[PBE] rock-salt lead(II) telluride, -2% uniaxial strain along [001] (remark: without LO-TO splitting): highest-frequency Γ mode without LO–TO splitting = 53 cm-1 [experiment: unstrained PbTe (rocksalt, Fm-3m): highest zone-centre phonon 25.81 cm⁻¹ (single crystal, 100 K, inelastic neutron scattering)]
[PET-OMat-S (machine-learned potential)] PbGeSb2TeSe4 [Cm, monoclinic] (remark: without LO-TO splitting): highest-frequency Γ mode without LO–TO splitting = 202 cm-1
[PW91] zinc germanium dinitride (ZnGeN2) [R3m, rhombohedral] (remark: without LO-TO splitting): highest-frequency Γ mode without LO–TO splitting = 733 cm-1 [experiment: ZnGeN2 (Pna21): highest zone-centre phonon 785.9 cm⁻¹ (single crystal, polarized micro-Raman)]
[rigid-ion Morse (force field)] ordered Mg0.5Zn0.5O [R-3m, rhombohedral], +1.6% biaxial strain in the (0001) plane (remark: without LO-TO splitting): highest-frequency Γ mode without LO–TO splitting = 690 cm-1
[PET-OMat-S (machine-learned potential)] NbSiC2 [P3m1] (remark: without LO-TO splitting): highest-frequency Γ mode without LO–TO splitting = 772 cm-1
[MACE-MPA-0 (machine-learned potential)] Zn2In2O5 [P63/mmc, hexagonal] (remark: without LO-TO splitting): highest-frequency Γ mode without LO–TO splitting = 642 cm-1
[PET-OMAD-S (machine-learned potential)] Na2TiMoO6 [R3, rhombohedral] (remark: without LO-TO splitting): highest-frequency Γ mode without LO–TO splitting = 897 cm-1
[PBEsol] Y6InAlN8 [C2/m, monoclinic] (remark: without LO-TO splitting): highest-frequency Γ mode without LO–TO splitting = 602 cm-1
[LDA] BiPSTe2 [R3m, rhombohedral] (remark: without LO-TO splitting): highest-frequency Γ mode without LO–TO splitting = 286 cm-1
[PBEsol] ordered Sn0.25Si0.75O2 [R3m, rhombohedral] (remark: without LO-TO splitting): highest-frequency Γ mode without LO–TO splitting = 1210 cm-1
[PET-OMat-S+D3(BJ) (machine-learned potential)] ordered Ga0.5Al0.5N [P3m1, trigonal], +0.5% uniaxial strain along [1-100] (remark: without LO-TO splitting): highest-frequency Γ mode without LO–TO splitting = 704 cm-1
[PBE] YGaO3 [R-3c] (remark: without LO-TO splitting): highest-frequency Γ mode without LO–TO splitting = 669 cm-1
[PET-OMAD-S (machine-learned potential)] Nb3VC3Si [P3m1, trigonal] (remark: without LO-TO splitting): highest-frequency Γ mode without LO–TO splitting = 659 cm-1
[PET-OMat-S (machine-learned potential)] YLuCl6, sheet (remark: without LO-TO splitting): highest-frequency Γ mode without LO–TO splitting = 280 cm-1
[PBE] Cd3Al [P4/mmm, tetragonal] (remark: doubtful; without LO-TO splitting): highest-frequency Γ mode without LO–TO splitting = 189 cm-1
[MACE-MPA-0 (machine-learned potential)] Sn3SiO8 [Immm] (remark: without LO-TO splitting): highest-frequency Γ mode without LO–TO splitting = 772 cm-1
[PBEsol] Au6InSn [P4/mmm, tetragonal] (remark: without LO-TO splitting): highest-frequency Γ mode without LO–TO splitting = 153 cm-1
[PBEsol] BaMg2Pb [P4/mmm, tetragonal] (remark: without LO-TO splitting): highest-frequency Γ mode without LO–TO splitting = 195 cm-1
[PBEsol] TiPtSi [F-43m] (remark: without LO-TO splitting): highest-frequency Γ mode without LO–TO splitting = 302 cm-1
[LDA] YSc2N3 [C2/m, monoclinic] (remark: without LO-TO splitting): highest-frequency Γ mode without LO–TO splitting = 625 cm-1
[PET-OMat-S (machine-learned potential)] AgGa2 [P4/mmm, tetragonal] (remark: without LO-TO splitting): highest-frequency Γ mode without LO–TO splitting = 219 cm-1
[PET-OMAD-S (machine-learned potential)] InGaAl2N4 [P3m1, trigonal] (remark: without LO-TO splitting): highest-frequency Γ mode without LO–TO splitting = 793 cm-1
[PBE] ordered Al0.2Sc0.8N [R-3m, rhombohedral] (remark: without LO-TO splitting): highest-frequency Γ mode without LO–TO splitting = 678 cm-1
[PBE] marcasite-type ruthenium ditelluride, +3.6% uniaxial strain along [100] (remark: without LO-TO splitting): highest-frequency Γ mode without LO–TO splitting = 226 cm-1 [experiment: unstrained RuTe2 (Pa-3): highest zone-centre phonon 247 cm⁻¹ (single crystal, 80 K, far-infrared reflectance peak)]
[PBEsol] half-Heusler HfNiSi, at 16 GPa (remark: without LO-TO splitting): highest-frequency Γ mode without LO–TO splitting = 354 cm-1
[PBEsol] aluminium tantalate (AlTaO4) [I-4m2, tetragonal] (remark: without LO-TO splitting): highest-frequency Γ mode without LO–TO splitting = 732 cm-1
[PET-OMat-S (machine-learned potential)] MgCd2ZnSe4 [I-4, tetragonal] (remark: without LO-TO splitting): highest-frequency Γ mode without LO–TO splitting = 275 cm-1
[PET-OMAD-S (machine-learned potential)] ordered Zr0.25Ti0.75Si [Pmmm, orthorhombic] (remark: without LO-TO splitting): highest-frequency Γ mode without LO–TO splitting = 374 cm-1
[r²SCAN] Ga3PAsSb [P3m1, trigonal], on the lattice of In3PAsSb (remark: without LO-TO splitting): highest-frequency Γ mode without LO–TO splitting = 274 cm-1
[PET-OMat-S (machine-learned potential)] MnPt4 [I4/mmm, tetragonal] (remark: without LO-TO splitting): highest-frequency Γ mode without LO–TO splitting = 245 cm-1
[MACE-MPA-0 (machine-learned potential)] MnPtPd2Co4 [Pmmm, orthorhombic] (remark: without LO-TO splitting): highest-frequency Γ mode without LO–TO splitting = 216 cm-1
[PET-OMat-S+D3(BJ) (machine-learned potential)] ordered In0.75Ga0.25Se [P3m1, trigonal], -3% biaxial strain in the (0001) plane, other dimensions held (remark: without LO-TO splitting): highest-frequency Γ mode without LO–TO splitting = 269 cm-1